K2PbGeBr6 (R3), at 3 GPa by HSE → V/N 32 A^3/atom
orthorhombic TiW3CN3 (Pmm2, #25) by r2SCAN+SOC → V/N 10 A^3/atom
trigonal lithium aluminum selenide (LiAlSe2) (P-3m1, #164) by PET-MAD-S 1.6 (machine-learned potential) → V/N 19 A^3/atom
wurtzite CdSe (P63mc), -0.75% uniaxial strain along [11-20] by r²SCAN → V/N 29 A^3/atom; vs expt.: unstrained CdSe (P63mc): volume = 28.05 Å³/atom (diffraction)
rhombohedral sodium manganese tin iodide Na2MnSnI6 (R3, #146) by HSE → V/N 38 A^3/atom
monoclinic Nb-Mo-Ir-Ga compound Nb2Mo4IrGa (Pm, #6) by PET-OMAD-S (machine-learned potential) → V/N 16 A^3/atom
half-Heusler TiPtGe (F-43m, #216), -1% uniaxial strain along [111] by r²SCAN → V/N 17 A^3/atom
monoclinic Ti2MoS5Se (Cm, #8) by rVV10 → V/N 20 A^3/atom
HfZrCuIn (I4/mmm), at 15 GPa by r²SCAN → V/N 17 A^3/atom
rhombohedral CsAcSSe (R3m, #160) by AM05 → V/N 36 A^3/atom
elpasolite CLYC by r²SCAN → V/N 29 A^3/atom; vs expt.: volume = 28.82 Å³/atom (diffraction)
BaCaZn (P4/nmm) by r2SCAN+SOC → V/N 36 A^3/atom